Simulation summary

We ran r2SCAN meta-GGA on Gd2Au2Sn in P42/mnm (remark: the magnetic order is undecided) and found that its maximum local magnetic moment is 7.09 Bohr magnetons, its saturation magnetization is 0.01 T, its Fermi-level spin polarization magnitude is 4 % and its energy of the lowest non-ferromagnetic order relative to the ferromagnetic state is -3 meV per magnetic atom. We ran r2SCAN meta-GGA on chromium(II) orthosilicate (Cr2SiO4) in #70 and found that its maximum local magnetic moment is 2.88 Bohr magnetons, its saturation magnetization is 0.00 T and its energy of the lowest non-ferromagnetic order relative to the ferromagnetic state is -220 meV per magnetic atom. We ran r2SCAN+rVV10 on Li3AlS3 in #1 and found that its theoretical density is 1.89 g/cm^3 and its cohesive energy is 4.01 eV/atom. When UOI in #129 (compare: mixture) is calculated with RPBE, the RPBE band gap is 0.16 eV. We ran r2SCAN+U on CoU6O14 in #146 and found that its net magnetization is 0.33 μB/atom. We ran r2SCAN+U on SrCrO2 in #123 and found that its ΔEf is -2.53 eV/atom. We ran r2SCAN meta-GGA on thallium tetrathiophosphate (Tl3PS4) in #217 and found that its average volume per atom is 27.8 Å^3/atom. Experimentally, Tl3PS4 (Pnma) has a volume of 26.53 Å³/atom (diffraction). When MnCrGeO6 in Pnc2 is calculated with r2SCAN+U, the net magnetization is 0.00 μB/atom. When Hf3NiPd2Al3 in P-62m is calculated with r2SCAN meta-GGA, the bulk modulus K is 156 GPa. We ran a test of r2SCAN's magnetic order (no splitting calculated) on Ag(BF4)F in #85 and found that its HSE06-calculated average altermagnetic (AM) splitting of opposite-spin bands is 0.000 eV. When La2BiSb in #166 is calculated with r2SCAN+rVV10, the net magnetization is 0.00 μB/atom. When cobalt metavanadate (CoV2O6) in #12 is calculated with DFT (PBE), the average volume per atom is 13.3 Å^3/atom. As measured, CoV2O6 (C2) has a volume of 11.12 Å³/atom (diffraction). We ran DFT (PBE) on KVNiAs2 in #119 and found that its average volume per atom is 21.4 Å^3/atom. We ran r2SCAN meta-GGA on cobalt monosilicide (CoSi) in #62 and found that its maximum local magnetic moment is 0.71 Bohr magnetons, its saturation magnetization is 0.00 T and its energy of the lowest non-ferromagnetic order relative to the ferromagnetic state is -31.4 meV per magnetic atom. We ran r2SCAN meta-GGA on Y2Hf2O7 in P1 and found that its net magnetization is 0.00 μB/atom. When KSc2InTe4 in C2/m is calculated with an optimally tuned hybrid with spin-orbit coupling, the calculated band gap is 1.19 eV. We ran HSE06 hybrid DFT on Na4Mg(CN2)3 in #229 and found that its calculated band gap is 5.01 eV. We ran r2SCAN+U on CuMnTeO6 in #1 and found that its theoretical density is 5.49 g/cm^3 and its decomposition energy (negative if stable) is 41 meV per atom. We ran r2SCAN meta-GGA on Cu2MgSnS4 in I-42m and found that its average volume per atom is 20.6 Å^3/atom. We ran r2SCAN+rVV10 on NHCl in #2 and found that its net magnetization is 0.00 μB/atom. We ran r2SCAN+U+rVV10 on molybdenum trichloride (MoCl3) in #221 and found that its maximum local magnetic moment is 2.11 Bohr magnetons, its saturation magnetization is 0.00 T and its energy of the lowest non-ferromagnetic order relative to the ferromagnetic state is -128 meV per magnetic atom. When MnSbF8 in #5 is calculated with HSE06 hybrid DFT, the average volume per atom is 14.3 Å^3/atom. When YCuTe2 in #186 is calculated with r2SCAN meta-GGA, the ΔEf is -1.06 eV/atom. When NiAu2Zn in P4/mmm is calculated with r2SCAN meta-GGA, the average volume per atom is 14.7 Å^3/atom. We ran r2SCAN+rVV10 on NaCuPdBr6 in R3 and found that its ΔEf is -0.63 eV/atom. When Na4Cu4Se3S in #99 is calculated with r2SCAN meta-GGA, the net magnetization is 0.00 μB/atom. When Hg2As2PBr in #15 is calculated with r2SCAN+rVV10, the theoretical density is 7.52 g/cm^3, the decomposition energy (negative if stable) is -6 meV per atom and the cohesive energy is 2.32 eV/atom. We ran r2SCAN+rVV10 on As2O3 in Fdd2 and found that its theoretical density is 3.96 g/cm^3 and its cohesive energy is 4.18 eV/atom. Experimentally, As2O3 (arsenolite, Fd-3m) has a cohesive energy of 4.1007 eV per atom (0 K). Experimentally, As2O3 (phase not stated) has a density of 3.865 g/cm³ (289 K, specific gravity 60/60 F). When BeHF in #14 is calculated with r2SCAN+rVV10, the calculated difference between the minimum direct gap and the fundamental band gap of the freestanding monolayer is 0.00 eV, the ionisation energy of a free-standing layer is 7.27 eV, the vacuum level difference across the freestanding monolayer is 0.00 eV, the calculated band gap increase from bulk to freestanding monolayer is 0.67 eV and the areal magnetization of an isolated monolayer is 0 μB per nm². When phosphorus oxynitride (PON) in #19 is calculated with r2SCAN meta-GGA, the calculated band gap is 5.16 eV. When Li11Sm2Ir3 in #123 is calculated with r2SCAN meta-GGA, the average volume per atom is 19.6 Å^3/atom. We ran r2SCAN meta-GGA on PtInAl in #129 and found that its average volume per atom is 19.4 Å^3/atom.